Q: What does r2SCAN meta-GGA give for Ba2InTe4 (barium indium telluride) (P21/m, monoclinic)?
A: The minimum first-shell coordination distance d_min of Ba is 3.557 Å and the maximum distance from Ba to its first-shell neighbors is 4.247 Å.

Task: estimate the Vashishta (force field) result for 33R-silicon carbide ((10-10)-plane biaxial strain: -1.2%).
Answer: atomic volume 10 Å^3/atom
In experiments on unstrained SiC (P3m1), the volume is 10.34 Å³/atom (diffraction).